Calculated properties

Compound  Symmetry  System  Theory  Remark  Result  measured
orthorhombic MnNaH4(0 1 0) slab  #65  slab thickness = 6.8 Å  DFT-PBEsol  -  WF 4.60 eV  -
orthorhombic ordered AgCl0.6Br0.4(1 0 0) slab  #71  slab thickness = 5.9 Å  DFT-PBEsol  -  conduction band minimum below the vacuum level 4.85 eV  -
tetragonal Sn4PbSe5(1 0 0) slab  #139  slab thickness = 6.3 Å  DFT-PBEsol  -  surface energy γ 0.54 J/m^2  -
cubic Hf4CN3  #221  -  revPBE  doubtful: it includes the strain energy of another functional's geometry  energy of mixing ΔE_mix (reference states: HfN and HfC, both in space group Fm-3m) -48.95 meV atom⁻¹  -
monoclinic zinc tungstate(0 0 1) slab  #13  slab thickness = 7.4 Å  PET-MAD-S 1.6 (machine-learned potential)  -  surface energy γ 1.19 J/m^2  -
monoclinic ordered Sc0.5Al0.5N(0 1 0) slab  #12  slab thickness = 4.5 Å  BLYP  doubtful: it includes the strain energy of another functional's geometry  surface energy γ 2.73 J/m^2  -
MgInAl2Si2  Pmn21  -  PBE+D2  doubtful: it includes the strain energy of another functional's geometry  enthalpy of formation 0.08 eV atom⁻¹  -
2H-chromium diselenide  -  at a (0001) biaxial strain of +1%  DFT (LDA)  -  computed largest eigenvalue gap in the neighborhood of the Fermi level 0.218 eV; computed energy of the lowest unoccupied state relative to the highest occupied state 0.218 eV  CrSe2 (1H (trigonal prismatic) monolayer, P63/mmc): band gap = 0.75 eV (monolayer, film, nanostructure, scanning tunneling spectroscopy)
monoclinic Ga6P3Sb2As  #5  -  PET-OMAD-S (machine-learned potential)  -  average volume per atom 23.1 Å^3/atom  -
orthorhombic TiHfN  #65  -  revPBE  -  density of electronic states g(E) within roughly 0.2 eV on either side of the Fermi level 0.452 states/eV per atom  -
MgZn3O4  Pm-3m  -  DFT-PBEsol  -  cell length a 4.260 Å  -
orthorhombic lead selenide  #63  atomically thin sheet, 3-layer-thick film  rev-vdW-DF2  -  VBM depth below vacuum 4.63 eV  -